{"formula": "monoclinic Mg₂ZnCd₂O₅", "sg": "Cm", "xc": "MACE-MPA-0 (machine-learned potential)", "Hill-averaged shear modulus GH [GPa]": 32.01, "polycrystalline Young's modulus (Hill) [GPa]": 86.74, "highest zone-center phonon frequency of the computed cell [1/cm]": 526.8, "alloy formation enthalpy from the Cm parent compounds Mg₂Zn₃O₅ and Mg₂Cd₃O₅ [meV per atom]": 4.942}
{"formula": "monoclinic Ca₁₂N₄AsP₃", "sg": "Pm", "xc": "PET-MAD-S 1.6 (machine-learned potential)", "Hill-averaged shear modulus GH [GPa]": 42.14, "polycrystalline Young's modulus (Hill) [GPa]": 103.6, "highest zone-center phonon frequency of the computed cell [1/cm]": 501.2, "alloy formation enthalpy from the Pnma parent compounds Ca₃NAs and Ca₃NP [meV per atom]": 1.910, "polycrystalline Poisson's ratio ν (Hill average)": 0.230, "longitudinal sound velocity vl (polycrystalline) [km/s]": 6.551}
{"formula": "cubic CoCuRh₄O₈", "sg": "F4̄3m", "xc": "CHGNet 0.3.0 (machine-learned potential)", "Hill-averaged shear modulus GH [GPa]": 28.38, "polycrystalline Young's modulus (Hill) [GPa]": 78.94, "highest zone-center phonon frequency of the computed cell [1/cm]": 442.5, "alloy formation enthalpy from the Fd3̄m parent compounds CuRh₂O₄ and CoRh₂O₄ [meV per atom]": -3.665, "polycrystalline Poisson's ratio ν (Hill average)": 0.391, "longitudinal sound velocity vl (polycrystalline) [km/s]": 4.802}
{"formula": "rhombohedral Y₂ScAlN₄", "sg": "R3m", "xc": "GGA-PBE", "Hill-averaged shear modulus GH [GPa]": 101.0, "polycrystalline Young's modulus (Hill) [GPa]": 254.9, "elastic stiffness constant C11 [GPa]": 318.9, "elastic stiffness constant C12 [GPa]": 125.6, "elastic stiffness constant C13 [GPa]": 85.92}
{"formula": "sphalerite (zinc(II) sulfide)", "expt.": "shear modulus 30.9 GPa (isotropic average of measured elastic constants), Young's modulus 87.6 GPa, C11 98.1 GPa (zinc blende), C12 62.7 GPa (zinc blende), C44 46.2 GPa (cubic ZnS structure), Poisson's ratio 0.29 (sphalerite, CVD material)", "xc": "AM05", "Hill-averaged shear modulus GH [GPa]": 34.90, "polycrystalline Young's modulus (Hill) [GPa]": 90.71, "elastic stiffness constant C11 [GPa]": 103.7, "elastic stiffness constant C12 [GPa]": 61.22, "elastic stiffness constant C44 [GPa]": 48.69, "polycrystalline Poisson's ratio ν (Hill average)": 0.299}
{"formula": "Ag5CuSn6", "sg": "R-3", "xc": "PET-OMAD-S (machine-learned potential)", "Hill-averaged shear modulus GH [GPa]": 15.07, "polycrystalline Young's modulus (Hill) [GPa]": 42.16, "elastic stiffness constant C11 [GPa]": 83.42, "elastic stiffness constant C12 [GPa]": 71.53, "elastic stiffness constant C13 [GPa]": 50.86, "elastic stiffness constant C33 [GPa]": 114.2}
{"formula": "RuIrO4", "sg": "P-421m", "xc": "MACE-MPA-0 (machine-learned potential)", "Hill-averaged shear modulus GH [GPa]": 82.46, "polycrystalline Young's modulus (Hill) [GPa]": 222.6, "elastic stiffness constant C11 [GPa]": 279.1, "elastic stiffness constant C12 [GPa]": 220.2, "elastic stiffness constant C13 [GPa]": 203.7, "elastic stiffness constant C33 [GPa]": 450.4}
{"formula": "monoclinic GeCO₄", "sg": "Cc", "xc": "MACE-MPA-0 (machine-learned potential)", "Hill-averaged shear modulus GH [GPa]": 23.45, "polycrystalline Young's modulus (Hill) [GPa]": 59.70, "highest zone-center phonon frequency of the computed cell [1/cm]": 1094, "polycrystalline Poisson's ratio ν (Hill average)": 0.273, "longitudinal sound velocity vl (polycrystalline) [km/s]": 4.891, "transverse acoustic velocity vT in polycrystalline form [km/s]": 2.733}
{"formula": "orthorhombic HfZr₂Ti₂N₅", "sg": "Immm", "xc": "PET-MAD-S 1.6 (machine-learned potential)", "Hill-averaged shear modulus GH [GPa]": 138.4, "polycrystalline Young's modulus (Hill) [GPa]": 344.8, "highest zone-center phonon frequency of the computed cell [1/cm]": 560.0, "alloy formation enthalpy from the Immm parent compounds HfZr₄N₅ and HfTi₄N₅ [meV per atom]": 37.20}
{"formula": "tetragonal BiSi₂NbO₈", "sg": "I4̄m2", "xc": "MACE-MPA-0 (machine-learned potential)", "Hill-averaged shear modulus GH [GPa]": 61.70, "polycrystalline Young's modulus (Hill) [GPa]": 165.7, "elastic stiffness constant C11 [GPa]": 273.0, "elastic stiffness constant C12 [GPa]": 74.27, "elastic stiffness constant C13 [GPa]": 134.5, "elastic stiffness constant C33 [GPa]": 413.2}
{"formula": "trigonal TiNb₂CN₂", "sg": "P3̄m1", "xc": "MACE-MPA-0 (machine-learned potential)", "Hill-averaged shear modulus GH [GPa]": 136.4, "polycrystalline Young's modulus (Hill) [GPa]": 354.7, "elastic stiffness constant C11 [GPa]": 462.7, "elastic stiffness constant C12 [GPa]": 208.9, "elastic stiffness constant C13 [GPa]": 219.1, "elastic stiffness constant C33 [GPa]": 449.4}
{"formula": "monoclinic Y₂In₂Ga₃AlN₈", "sg": "Pm", "xc": "PET-MAD-S 1.6+D3(BJ) (machine-learned potential)", "Hill-averaged shear modulus GH [GPa]": 54.94, "polycrystalline Young's modulus (Hill) [GPa]": 146.6, "highest zone-center phonon frequency of the computed cell [1/cm]": 781.4, "alloy formation enthalpy from the Pm parent compounds In₄Ga₃AlN₈ and Y₄Ga₃AlN₈ [meV per atom]": 25.52, "polycrystalline Poisson's ratio ν (Hill average)": 0.334, "longitudinal sound velocity vl (polycrystalline) [km/s]": 6.230}
{"formula": "orthorhombic GaAl₂P₃", "sg": "Imm2", "xc": "r²SCAN", "Hill-averaged shear modulus GH [GPa]": 53.40, "polycrystalline Young's modulus (Hill) [GPa]": 133.7}
{"formula": "In3Ga3Al4Sb10", "sg": "Pm", "xc": "PET-OMAD-S (machine-learned potential)", "Hill-averaged shear modulus GH [GPa]": 24.96, "polycrystalline Young's modulus (Hill) [GPa]": 63.62, "highest zone-center phonon frequency of the computed cell [1/cm]": 319.4, "alloy formation enthalpy from the Cm parent compounds Ga₃Al₂Sb₅ and In₃Al₂Sb₅ [meV per atom]": 2.765}
{"formula": "orthorhombic ordered Hf₀.₆Ti₀.₄N", "sg": "Immm", "xc": "PET-OMAD-S (machine-learned potential)", "Hill-averaged shear modulus GH [GPa]": 156.9, "polycrystalline Young's modulus (Hill) [GPa]": 393.8, "polycrystalline Poisson's ratio ν (Hill average)": 0.255}
{"formula": "monoclinic W₂Pt₄NiSi₅", "sg": "Pm", "xc": "SevenNet-l3i5 (machine-learned potential)", "Hill-averaged shear modulus GH [GPa]": 41.49, "polycrystalline Young's modulus (Hill) [GPa]": 115.9, "highest zone-center phonon frequency of the computed cell [1/cm]": 393.2, "polycrystalline Poisson's ratio ν (Hill average)": 0.397, "longitudinal sound velocity vl (polycrystalline) [km/s]": 4.404, "transverse acoustic velocity vT in polycrystalline form [km/s]": 1.822}
{"formula": "trigonal Mo₂Au", "sg": "P3̄m1", "xc": "EAM (force field)", "Hill-averaged shear modulus GH [GPa]": 78.72, "polycrystalline Young's modulus (Hill) [GPa]": 209.6, "highest zone-center phonon frequency of the computed cell [1/cm]": 225.1, "polycrystalline Poisson's ratio ν (Hill average)": 0.332, "longitudinal sound velocity vl (polycrystalline) [km/s]": 4.891, "transverse acoustic velocity vT in polycrystalline form [km/s]": 2.455}
{"formula": "monoclinic Ga₂AlP₂As", "sg": "Cm", "xc": "PET-MAD-S 1.6 (machine-learned potential)", "Hill-averaged shear modulus GH [GPa]": 45.43, "polycrystalline Young's modulus (Hill) [GPa]": 113.1}
{"formula": "SnGeSi4O12", "sg": "C2", "xc": "MACE-MPA-0 (machine-learned potential)", "Hill-averaged shear modulus GH [GPa]": 32.19, "polycrystalline Young's modulus (Hill) [GPa]": 74.53, "highest zone-center phonon frequency of the computed cell [1/cm]": 1078, "alloy formation enthalpy from the C2 parent compounds GeSi₂O₆ and SnSi₂O₆ [meV per atom]": 3.903, "polycrystalline Poisson's ratio ν (Hill average)": 0.158, "longitudinal sound velocity vl (polycrystalline) [km/s]": 4.970}
{"formula": "rhombohedral CdZnSnGeO₆", "sg": "R3", "xc": "GGA-PBE", "Hill-averaged shear modulus GH [GPa]": 40.47, "polycrystalline Young's modulus (Hill) [GPa]": 104.8, "elastic stiffness constant C11 [GPa]": 256.3, "elastic stiffness constant C12 [GPa]": 114.8, "elastic stiffness constant C13 [GPa]": 41.44, "elastic stiffness constant C33 [GPa]": 66.03}
{"formula": "B2 YCu", "expt.": "C11 113.4 GPa (300 K, experiment quoted from Morris et al. 2004), C12 48.4 GPa (300 K, experiment quoted from Morris et al. 2004), C44 32.3 GPa (300 K, experiment quoted from Morris et al. 2004)", "xc": "PET-MAD-S 1.6 (machine-learned potential)", "Hill-averaged shear modulus GH [GPa]": 32.78, "polycrystalline Young's modulus (Hill) [GPa]": 85.08, "elastic stiffness constant C11 [GPa]": 117.4, "elastic stiffness constant C12 [GPa]": 46.55, "elastic stiffness constant C44 [GPa]": 31.12}
{"formula": "tetragonal CsFe₂SiAs", "sg": "I4mm", "xc": "MACE-MPA-0 (machine-learned potential)", "Hill-averaged shear modulus GH [GPa]": 24.54, "polycrystalline Young's modulus (Hill) [GPa]": 61.33, "elastic stiffness constant C11 [GPa]": 75.53, "elastic stiffness constant C12 [GPa]": 23.54, "elastic stiffness constant C13 [GPa]": 30.01, "elastic stiffness constant C33 [GPa]": 52.62}
{"formula": "orthorhombic GaAlAsSb", "sg": "Pmm2", "xc": "PET-OMAD-S (machine-learned potential)", "Hill-averaged shear modulus GH [GPa]": 32.37, "polycrystalline Young's modulus (Hill) [GPa]": 81.38}
{"formula": "cubic MoSi₃C₄", "sg": "P4̄3m", "xc": "PET-OMat-S (machine-learned potential)", "remark": "not the ground state", "Hill-averaged shear modulus GH [GPa]": 101.5, "polycrystalline Young's modulus (Hill) [GPa]": 259.3, "highest zone-center phonon frequency of the computed cell [1/cm]": 771.6, "alloy formation enthalpy from the F4̄3m parent compounds SiC and MoC [meV per atom]": 271.7, "polycrystalline Poisson's ratio ν (Hill average)": 0.278, "longitudinal sound velocity vl (polycrystalline) [km/s]": 8.849}
{"formula": "trigonal In₃Al₃P₂Sb₄", "sg": "P3m1", "xc": "PET-OMat-S (machine-learned potential)", "Hill-averaged shear modulus GH [GPa]": 24.59, "polycrystalline Young's modulus (Hill) [GPa]": 62.87, "elastic stiffness constant C11 [GPa]": 81.11, "elastic stiffness constant C12 [GPa]": 29.95, "elastic stiffness constant C13 [GPa]": 26.61, "elastic stiffness constant C33 [GPa]": 97.97}
{"formula": "monoclinic Hf₃S₅Se", "sg": "Cm", "xc": "PET-OMat-S+D3(BJ) (machine-learned potential)", "Hill-averaged shear modulus GH [GPa]": 26.25, "polycrystalline Young's modulus (Hill) [GPa]": 64.07}
{"formula": "cubic Cd₄S₃O", "sg": "P4̄3m", "xc": "SevenNet-l3i5 (machine-learned potential)", "Hill-averaged shear modulus GH [GPa]": 14.86, "polycrystalline Young's modulus (Hill) [GPa]": 41.20, "highest zone-center phonon frequency of the computed cell [1/cm]": 340.5, "alloy formation enthalpy from the F4̄3m parent compounds CdO and CdS [meV per atom]": 33.44, "polycrystalline Poisson's ratio ν (Hill average)": 0.386, "longitudinal sound velocity vl (polycrystalline) [km/s]": 4.031}
{"formula": "monoclinic GeSi₅", "sg": "C2/m", "xc": "GFN1-xTB (tight binding)", "Hill-averaged shear modulus GH [GPa]": 44.27, "polycrystalline Young's modulus (Hill) [GPa]": 112.7, "polycrystalline Poisson's ratio ν (Hill average)": 0.273, "empirical Vickers hardness estimate [GPa]": 6.684, "longitudinal sound velocity vl (polycrystalline) [km/s]": 7.329, "transverse acoustic velocity vT in polycrystalline form [km/s]": 4.096}
{"formula": "orthorhombic ZrTi₂N₃", "sg": "Immm", "xc": "PET-OMAD-S (machine-learned potential)", "Hill-averaged shear modulus GH [GPa]": 140.0, "polycrystalline Young's modulus (Hill) [GPa]": 355.6}
{"formula": "tetragonal ordered Cs₀.₅Li₀.₅Cl", "sg": "P4/nmm", "xc": "r²SCAN", "Hill-averaged shear modulus GH [GPa]": 8.23, "polycrystalline Young's modulus (Hill) [GPa]": 21.78, "elastic stiffness constant C11 [GPa]": 34.05, "elastic stiffness constant C12 [GPa]": 27.84, "elastic stiffness constant C13 [GPa]": 5.90, "elastic stiffness constant C33 [GPa]": 39.89}
{"formula": "monoclinic Mo₃S₄Se₂", "sg": "Cm", "xc": "PET-MAD-S 1.6+D3(BJ) (machine-learned potential)", "Hill-averaged shear modulus GH [GPa]": 34.16, "polycrystalline Young's modulus (Hill) [GPa]": 82.01, "polycrystalline Poisson's ratio ν (Hill average)": 0.200}
{"formula": "monoclinic Ti₅Ni₃Si₈", "sg": "Pm", "xc": "MACE-MPA-0 (machine-learned potential)", "Hill-averaged shear modulus GH [GPa]": 59.99, "polycrystalline Young's modulus (Hill) [GPa]": 157.1, "highest zone-center phonon frequency of the computed cell [1/cm]": 394.2}